Calculated properties

According to PET-OMat-S (machine-learned potential), orthorhombic ZrSiCSn (space group Pmm2) (remark: without LO-TO splitting) has a highest-frequency Γ mode without LO–TO splitting of 783 cm⁻¹.
According to MACE-MPA-0 (machine-learned potential), tetragonal CoNiIn2 (space group P4/mmm) (-2.4% biaxial (001) strain at constant perpendicular cell length) (remark: without LO-TO splitting) has a highest-frequency Γ mode without LO–TO splitting of 196 cm⁻¹.
According to PET-OMat-S (machine-learned potential), RuNiAl2 (space group P4/mmm) (+1.6% uniaxial strain along [001]) has a mean atomic volume of 12.9 Å^3/atom.
According to r²SCAN, SbTaH8 (space group Pmmm) has a DOS near EF (about ±0.2 eV) of 0.228 states/eV per atom.
At the HSE06@PBE level, orthorhombic SnSe (space group Cmcm) (-1.5% strain along the [100] axis, no transverse cell relaxation) (remark: doubtful: the k-points may have missed a band edge, or a crossing of bands) shows a computed direct band gap of 0.907 eV. As measured, unstrained SnSe (orthorhombic (GeS-type, Pnma)) has a smallest direct gap of 1.07 eV (single crystal, 20 K, photoreflectance).
At the MACE-MPA-0 (machine-learned potential) level, monoclinic In2Ga3P2As3 (space group Cm) (+0.5% equibiaxial strain in (010)) shows a mean atomic volume of 25.0 Å^3/atom.
According to rigid-ion Morse (force field), orthorhombic GeSnO4 (space group Cmmm) has a wavenumber of the lowest-lying optical phonon at the Brillouin zone centre (negative if imaginary) of 166.5 cm⁻¹.
At the r2SCAN+D3(BJ) level, orthorhombic BaI2 (space group Pnma) shows a computed direct band gap of 3.956 eV.
According to PBE+D3(BJ), Zn2SeTe (space group Pmn21) has a computed E_gap of 0.84 eV. Experiment gives ZnSe0.5Te0.5 (alloy, F-43m) a band gap of 2.12 eV.
At the PBE+U level, PtFeSn2O6 (space group Cmmm) shows a net magnetization of 0.40 Bohr magnetons per atom.
At the PBE level, cubic perovskite CsCdF3 (space group Pm-3m) (+3% biaxial (111) strain at constant perpendicular cell length) shows an average nearest-neighbor distance of 2.511 Å, a minimum first-shell coordination distance d_min of Cd of 2.325 Å and a longest Cd–X distance (X = first-shell neighbor) of 2.325 Å.
At the PET-OMAD-S (machine-learned potential) level, hexagonal InB7N8 (space group P-6m2) (remark: doubtful: it includes the strain energy of another functional's geometry) shows an E_f of 0.09 eV/atom.
At the PBEsol level, monoclinic InGa2Al3Sb6 (space group Cm) shows a mean distance between the antimony site and the 4 closest atoms of 2.689 Å.
According to PET-MAD-S 1.6 (machine-learned potential), Pb7S2Se5 (space group C2/m) has a mean atomic volume of 28.7 Å^3/atom.
According to GW (G0W0 from PBEsol), ReO3-type WO3 (+1.5% equibiaxial strain in (001)) has a computed E_gap of 0.94 eV. As measured, unstrained WO3 (P21/c) has a band gap of 2.8 eV (approximate).
At the PBEsol level, rhombohedral Zr3NbC4 (space group R-3m) (+1% equibiaxial strain in (0001)) shows a DOS near EF (about ±0.2 eV) of 0.272 states/eV per atom, an E_strain of 3.865 meV per atom and an average in-plane normal stress (+ tensile, − compressive) of 5.163 GPa.
According to PBE, cubic Mn3Pt (space group Pm-3m) (remark: not the ground state) has an elastic modulus C12 of 166.5 GPa, an elastic modulus C44 of 217.8 GPa, a largest on-site spin moment of 0.764 μB, a ν_VRH of 0.217, a polycrystalline longitudinal sound velocity of 6.240 km/s and a shear sound speed (polycrystalline) of 3.751 km/s. When it is measured, the ordered moment is 3 μB (Cu3Au type, for Mn, 77 K, atomically ordered).
According to LDA, AgLi2N (space group P4/mmm) has a computed direct band gap of 0.765 eV.
At the MACE-MPA-0 (machine-learned potential) level, tetragonal LiCaMg2 (space group P4/mmm) (+1.2% equibiaxial strain in (001)) shows a wavenumber of the lowest-lying optical phonon at the Brillouin zone centre (negative if imaginary) of 135.6 cm⁻¹.
According to LDA, orthorhombic MgHf2O5 (space group Cmcm) (remark: doubtful: it includes the strain energy of another functional's geometry) has an E_f of -3.74 eV/atom.
According to SevenNet-l3i5 (machine-learned potential), trigonal SnSi7C8 (space group P3m1) (ε_[11-20] = -1.5%, uniaxial) has an E_strain of 2.426 meV per atom and a uniaxial stress σ (positive in tension) of -4.611 GPa.
At the PBE+D3(BJ) level, tetragonal HfSiTe (space group P4/nmm) shows an a-axis lattice constant of 3.651 Å, a lattice parameter c of 9.324 Å, a density of 8.927 g/cm^3 and an average nearest-neighbor distance of 2.748 Å. Experimentally, it has a = 3.67, c = 9.73 Å (diffraction) and a density of 8.47 g/cm³ (calculated from lattice parameters).
At the r2SCAN+D3(BJ) level, hexagonal SrAu5 (space group P6/mmm) (remark: doubtful) shows a DOS near EF (about ±0.2 eV) of 0.358 states/eV per atom.
According to PBEsol, orthorhombic As2Se5 (space group Fdd2) has an E_f of 0.02 eV/atom.
According to PBEsol, Fe2Mo (space group P63/mmc) (+1% uniaxial strain along [11-20]) (remark: doubtful) has a net magnetization of 0.39 Bohr magnetons per atom.
According to PBE, orthorhombic AuPb2Ge2 (space group Aea2) has a density of 10.13 g/cm^3, an average nearest-neighbor distance of 2.784 Å, an a-axis lattice constant of 6.681 Å, a lattice constant b of 6.622 Å, a lattice parameter c of 11.22 Å and a mean distance between the germanium site and the 4 closest atoms of 2.733 Å.
According to PBEsol, rhombohedral Y4AgHg2In (space group R-3m) (sheared by +3.38% between the [0001] and [11-20] axes) has a DOS near EF (about ±0.2 eV) of 1.041 states/eV per atom, an E_strain of 2.194 meV per atom and a shear stress τ of 0.833 GPa.
At the PBEsol level, A15 Ta3Au (space group Pm-3n) (-0.75% equibiaxial strain in (001)) shows a DOS near EF (about ±0.2 eV) of 1.373 states/eV per atom, an E_strain of 2.959 meV per atom and an average in-plane normal stress (+ tensile, − compressive) of -3.708 GPa.
At the PBEsol level, tetragonal Tl2TaNbO6 (space group P4/mmm) (ε_[110] = +3%, uniaxial) shows a mean atomic volume of 13.3 Å^3/atom.
According to LDA, trigonal HfZrTiN3 (space group P3m1) (ε_[0001] = -1%, uniaxial) has a computed E_gap of 0.00 eV.
At the PBE0@PBE level, orthorhombic InPO4 (space group Pnma) shows a computed E_gap of 5.64 eV. Experimentally, InPO4 (orthorhombic, Cmcm) has a band gap of 4.5 eV.
At the r²SCAN level, trigonal Ta6CN2 (space group P312) shows a DOS near EF (about ±0.2 eV) of 0.283 states/eV per atom.